{"formula": "ScZr2GaC", "sg": "P4/mmm", "xc": "DFT (r2SCAN)", "cell volume per atom [A^3/atom]": 18.0}
{"formula": "YbCu2Mo3O12", "sg": "P21/m", "xc": "r2SCAN+U", "cell volume per atom [A^3/atom]": 13.5, "lab value": "volume 13.51 Å³/atom (diffraction)"}
{"formula": "VTeSe4", "sg": "C2/m", "xc": "r2SCAN+rVV10", "cell volume per atom [A^3/atom]": 24.7}
{"formula": "Cr3CoNi12", "sg": "P4/mmm", "xc": "DFT (r2SCAN)", "cell volume per atom [A^3/atom]": 10.9}
{"formula": "Zr7Sn", "sg": "Fm-3m", "xc": "DFT (r2SCAN)", "cell volume per atom [A^3/atom]": 22.8}
{"formula": "Rb2WO2F4", "sg": "C2/m", "xc": "DFT (r2SCAN)", "cell volume per atom [A^3/atom]": 16.7}
{"formula": "cubic Laves phase LuIr2", "xc": "DFT (r2SCAN)", "cell volume per atom [A^3/atom]": 17.3, "lab value": "volume 17.30 Å³/atom (diffraction)"}
{"formula": "AgBi2Cl8", "sg": "P-1", "xc": "r2SCAN+rVV10", "cell volume per atom [A^3/atom]": 30.0}